MoVHf in Imma / r2SCAN meta-GGA / shear modulus G 53 GPa / Young's modulus E 144 GPa
OsMnZr in Imma / r2SCAN meta-GGA / shear modulus G 84 GPa / Young's modulus E 217 GPa
Ti4Ir3 in P-1 / r2SCAN meta-GGA / shear modulus G 83 GPa / Young's modulus E 222 GPa
IrMn2 in Cmcm / r2SCAN meta-GGA / shear modulus G 102 GPa / Young's modulus E 251 GPa
BaIn2Te2S2 in Cccm / r2SCAN+rVV10 / shear modulus G 16 GPa / Young's modulus E 40 GPa
CaBa2SeO6 in Fm-3m / r2SCAN meta-GGA / shear modulus G 75 GPa / Young's modulus E 187 GPa
HfSi in Cmcm, nonmagnetic calculation / r2SCAN meta-GGA / shear modulus G 102 GPa / Young's modulus E 253 GPa
Sb2SiTe4 in R-3m / r2SCAN+rVV10 / shear modulus G 25 GPa / Young's modulus E 60 GPa
GaCaN in P4/nmm / r2SCAN meta-GGA / shear modulus G 57 GPa / Young's modulus E 139 GPa
LiZrGa in P4/nmm / r2SCAN meta-GGA / shear modulus G 33 GPa / Young's modulus E 85 GPa
rhombohedral perovskite AlBiO3 / r2SCAN meta-GGA / shear modulus G 72 GPa / Young's modulus E 183 GPa
Sr3Ir4Si4 in I-43m / r2SCAN meta-GGA / shear modulus G 62 GPa / Young's modulus E 160 GPa
AlV3C2 in P6_3/mmc / r2SCAN meta-GGA / shear modulus G 163 GPa / Young's modulus E 389 GPa
Ca2H3I in P-3m1 / r2SCAN+rVV10 / shear modulus G 29 GPa / Young's modulus E 71 GPa
CoLa2Ba2Te2O12 in R-3 / r2SCAN meta-GGA / shear modulus G 51 GPa / Young's modulus E 133 GPa
CaSnO3 in R-3 / r2SCAN meta-GGA / shear modulus G 61 GPa / Young's modulus E 160 GPa [observed: CaSnO3 (Pnma): shear modulus = 88 GPa (powder, ultrasonic interferometry)]